First-principles data

Al2B2N3P in P3m1; DFT-PBEsol; effective mass of electrons: 0.56 m_e
TaWN2 in P-6m2; DFT-r2SCAN; density of states within about 0.2 eV of the Fermi energy: 0.400 states/eV per atom; ⟨vF⟩: 5.696 10⁵ m/s
Sr2LaNbO6 in P4/mmm; DFT-PBEsol; formation energy from the elements: -2.79 eV atom⁻¹
Cr5Te8 in P-3m1, under an applied pressure of 2 GPa; r2SCAN+rVV10; magnetic moment per atom: 1.12 μB/atom [expt.: CrTe1.6 (alloy, C2/m) at ambient pressure: saturation moment per atom = 0.9231 μB (saturation magnetization)]
Ba2PbTi3O9 in P-3m1; DFT-r2SCAN; effective mass of electrons: 0.66 m_e
tetragonal LaOF, uniaxially strained by -3.6% along [110]; DFT-PBEsol; atomic volume: 15.4 Å³/atom [expt.: unstrained LaOF (P4/nmm): volume = 16.32 Å³/atom (diffraction)]
ilmenite CdTiO3 in R-3; DFT-HSE06; calculated smallest direct gap: 4.612 eV [expt.: CdTiO3 (R-3): band gap = 4.03 eV (film, 174.85 nm, UV-Vis transmission)]
4H-ZnS in P63mc, initialized in the P63mc phase; TPSS; calculated smallest direct gap: 2.243 eV [expt.: band gap = 3.85 eV (4H)]
Ga3Ge in Pm-3m; DFT-PBE; calculated band gap Eg: 0.00 eV
Sc2MgTl in Fm-3m; DFT-PBEsol; density of states within about 0.2 eV of the Fermi energy: 1.008 states/eV per atom; ⟨vF⟩: 1.965 10⁵ m/s
L12 Pd3Au, +2% isotropic strain within the (110) plane; DFT-PBE; density of states within about 0.2 eV of the Fermi energy: 1.337 states/eV per atom; strain energy: 9.277 meV atom⁻¹; ⟨σ∥⟩ (tension positive): 4.586 GPa
KLiHI in P4mm, +3% biaxial strain in the (100) plane; DFT-PBE; c-axis length: 7.181 Å; theoretical density: 2.417 g/cm3; ⟨dNN⟩: 2.432 Å; shortest K nearest-neighbour distance: 2.963 Å; longest K bond length in the first coordination shell: 2.963 Å; out-of-plane strain normal to (100): -0.376 %
AlBN2 in Imm2, uniaxial [010] strain of +1.6%, laterally clamped; PBE+D3(BJ); strain energy: 0.272 meV atom⁻¹; applied uniaxial stress (σ > 0 for tension): 0.551 GPa
PtPd2NiSi4 in Pm, under an applied pressure of 4.5 GPa; DFT-PBE; atomic volume: 14.2 Å³/atom
δ-MoN in P63mc, uniaxially strained by -3% along [0001]; DFT-r2SCAN (remark: doubtful); strain energy: 17.38 meV atom⁻¹
MgCrPCl in R3m; DFT (LDA); atomic volume: 18.2 Å³/atom